calcite LuBO3 in R-3c / PBEsol / heat of formation -3.12 eV/atom
Ga2Th in I4_1/amd, #141 / r²SCAN / heat of formation -0.74 eV/atom; vs measured: formation enthalpy = -165.3 kJ/mol (298.15 K, high-temperature gallium solution calorimetry)
TaLi3O4 in P2/c, #13 / PBE / heat of formation -2.50 eV/atom
TiLuSi in P4/nmm, #129 / r²SCAN / heat of formation -0.73 eV/atom